PBE0 predicts that hcp Mg [P63/mmc] has a G_iso of 25.0 GPa, an isotropic modulus of elasticity E of 61.7 GPa, a Poisson's ratio (polycrystalline average) of 0.233, an elastic constant C11 of 69.9 GPa, an elastic constant C12 of 23.7 GPa and an elastic constant C13 of 20.7 GPa. In experiments on it, the shear modulus is 17 GPa (hcp), the Young's modulus is 43.6 GPa, the Poisson's ratio is 0.29 (isotropic), the C11 is 59.4 GPa (hcp, single crystal, 300 K), the C12 is 25.9 GPa and the C13 is 21.7 GPa (hexagonal, single crystal, 293 K, ultrasonic).
MS2 gives YFe3 [R-3m] a mean atomic volume of 14.9 Å3/atom.
PBE+D3 gives 1T-vanadium diselenide (remark: the same as without the splitting, since it is a metal in PBE+D3) a NAC-corrected ω_max at Γ of 355 cm^-1.
B3LYP predicts that monoclinic zinc tungstate has a computed minimum direct band gap of 4.76 eV.
DFT (PBE) predicts that phase II cesium nitrate has a unit cell dimension a of 11.206 angstrom and a c of 7.917 angstrom. Experiment gives it a = 10.902, c = 7.74 Å (diffraction).
B3LYP predicts that orthorhombic potassium thioantimonate (remark: without LO-TO splitting) has a highest-frequency Γ mode without LO–TO splitting of 370 cm^-1. As measured, K3SbS4 (Cmc21) has a highest zone-centre phonon of 390 cm⁻¹ (powder, Raman).
SCAN predicts that FeB-type zirconium monosilicide has a mean atomic volume of 17.6 Å3/atom. Measurements on it find a volume of 17.41 Å³/atom (diffraction).
RPBE predicts that Nd2Ti2O7 (neodymium dititanate) [P21, monoclinic] has a formation energy per atom of -3.10 eV atom⁻¹.
revPBE+D3 predicts that cubic strontium titanate [Pm-3m, cubic] (remark: the highest of several) has a LO phonon frequency at Γ of 761 cm^-1.
DFT (r2SCAN) gives rock-salt lithium chloride [Fm-3m, cubic] (using the r2SCAN-rVV10 relaxed structure) a clamped-ion dielectric permittivity ε(∞) of 2.85. In the lab, it shows an electronic permittivity of 2.7 (rocksalt, long-wavelength electronic).
DFT (r2SCAN) gives K3Mo10O30 [C2/m] a unit cell dimension a of 18.476 angstrom, a b-axis length of 7.530 angstrom, a c of 10.008 angstrom and a lattice parameter β of 118.65 degrees.
BLYP predicts that beta-strontium cyanamide [R-3m, rhombohedral] has a formation energy per atom of -0.90 eV atom⁻¹. As measured, SrCN2 (phase not stated) has a formation enthalpy of -72.5 kcal/mol (298 K).